Computed values

Crystal & Space group & System & Method & Result & observed \\
\hline
HfTi3O8 & C2/m & +1% biaxial strain in the (100) plane & GGA-PBEsol & lattice parameter a 9.162 Å; unit cell dimension b 6.105 Å; c-axis lattice parameter 4.713 Å; ρ 5.670 g/cm³; mean nearest-neighbour (NN) spacing 1.970 Å; smallest first-neighbour distance of hafnium 2.072 Å & - \\
ordered In$_{0.5}$Ga$_{0.5}$AlO$_{3}$ & R3 & under uniaxial strain of -0.8% in the [0001] direction & GGA-PBE & lattice parameter a 5.062 Å; c-axis lattice parameter 13.63 Å; ρ 5.510 g/cm³; mean nearest-neighbour (NN) spacing 1.928 Å; smallest first-neighbour distance of gallium 1.950 Å; longest Ga–neighbour distance in the first coordination sphere 2.163 Å & - \\
Cs$_{6}$MnFeO$_{5}$ & Cm & - & PBE+U & lattice parameter a 7.589 Å; unit cell dimension b 12.65 Å; c-axis lattice parameter 7.501 Å; angle β between the conventional lattice vectors a and c 95.30 degrees & - \\
TaAs & I41md & -1.5% biaxial strain in the (001) plane & LDA & lattice parameter a 3.358 Å; c-axis lattice parameter 11.74 Å; ρ 12.84 g/cm³; mean nearest-neighbour (NN) spacing 2.570 Å; smallest first-neighbour distance of tantalum 2.570 Å; longest Ta–neighbour distance in the first coordination sphere 2.574 Å & unstrained TaAs (body-centred tetragonal, I41md): a = 3.437, c = 11.656 Å (earlier structural studies) \\
NbMoSSe$_{3}$ & P3m1 & - & PBE+D3(BJ) & lattice parameter a 3.311 Å; c-axis lattice parameter 12.45 Å; ρ 6.432 g/cm³; mean nearest-neighbour (NN) spacing 2.518 Å; smallest first-neighbour distance of selenium 2.543 Å; longest Se–neighbour distance in the first coordination sphere 2.573 Å & - \\
In$_{2}$AlN$_{3}$ & Cmc2$_{1}$ & biaxially strained by -0.8% in the (100) plane & GGA-PBE & lattice parameter a 10.36 Å; unit cell dimension b 5.880 Å; c-axis lattice parameter 5.460 Å; ρ 5.962 g/cm³; mean nearest-neighbour (NN) spacing 1.994 Å; smallest first-neighbour distance of indium 2.176 Å & - \\
PtPdTe2S2 & P2/m & - & r²SCAN & lattice parameter a 5.316 Å; unit cell dimension b 3.778 Å; c-axis lattice parameter 6.757 Å; ρ 7.616 g/cm³; mean nearest-neighbour (NN) spacing 2.488 Å; angle β between the conventional lattice vectors a and c 94.06 degrees & - \\
PdAg$_{5}$Sn$_{2}$ & Pmm2 & biaxially strained by +1% in the (100) plane & GGA-PBE & lattice parameter a 4.740 Å; unit cell dimension b 6.029 Å; c-axis lattice parameter 5.321 Å; ρ 9.643 g/cm³; mean nearest-neighbour (NN) spacing 2.898 Å; smallest first-neighbour distance of palladium 2.836 Å & - \\
Ba$_{3}$Zr$_{2}$O$_{7}$ & I4/mmm & - & GGA-PBEsol & lattice parameter a 4.189 Å; c-axis lattice parameter 21.78 Å; ρ 6.139 g/cm³; mean nearest-neighbour (NN) spacing 2.257 Å & - \\
Ni$_{3}$Zn$_{5}$O$_{8}$ & P3m1 & - & PBE+U & lattice parameter a 6.615 Å; c-axis lattice parameter 5.192 Å & - \\
RbAgI$_{2}$ & P$\bar{3}$m1 & under 2 GPa & GGA-PBEsol & lattice parameter a 4.398 Å; c-axis lattice parameter 7.878 Å; ρ 5.627 g/cm³; mean nearest-neighbour (NN) spacing 3.106 Å; smallest first-neighbour distance of rubidium 3.475 Å; longest Rb–neighbour distance in the first coordination sphere 3.939 Å & - \\
SrAl$_{2}$ZrO$_{6}$ & P4/mmm & - & r²SCAN & lattice parameter a 3.683 Å; c-axis lattice parameter 7.376 Å; ρ 5.456 g/cm³; mean nearest-neighbour (NN) spacing 1.979 Å; smallest first-neighbour distance of aluminum 1.818 Å; longest Al–neighbour distance in the first coordination sphere 1.870 Å & - \\
CsAgO & I4/mmm & starting from the I4/mmm structure & GGA-PBEsol & lattice parameter a 10.14 Å; c-axis lattice parameter 6.140 Å; ρ 5.406 g/cm³; mean nearest-neighbour (NN) spacing 2.339 Å; shortest distance between silver and a neighbouring atom 2.035 Å & a = 10.243, c = 6.168 Å; CsAgO (KAgO type, I-4): density 5.26 g/cm³ (X-ray density) \\
CdI2-type iridium ditelluride & - & under uniaxial strain of +0.75% in the [11$\bar{2}$0] direction & PBE+D3(BJ) & lattice parameter a 3.935 Å; c-axis lattice parameter 5.280 Å; ρ 10.44 g/cm³; mean nearest-neighbour (NN) spacing 2.657 Å; smallest first-neighbour distance of iridium 2.657 Å; longest Ir–neighbour distance in the first coordination sphere 2.659 Å & unstrained IrTe2 (CdI2 type, P-3m1): a = 3.93 Å; unstrained IrTe2 (P-3m1): density 10.3 g/cm³ (X-ray density) \\
Cu2SbBr & P3m1 & - & PBE+D3(BJ) & lattice parameter a 4.015 Å; c-axis lattice parameter 20.13 Å; ρ 5.830 g/cm³; mean nearest-neighbour (NN) spacing 2.464 Å & - \\
ordered Ta$_{0.5}$Nb$_{0.5}$N & P3m1 & under uniaxial strain of -1% in the [11$\bar{2}$0] direction & GGA-PBEsol & lattice parameter a 2.951 Å; c-axis lattice parameter 16.64 Å; ρ 12.06 g/cm³; mean nearest-neighbour (NN) spacing 2.186 Å; smallest first-neighbour distance of tantalum 2.183 Å; longest Ta–neighbour distance in the first coordination sphere 2.203 Å & - \\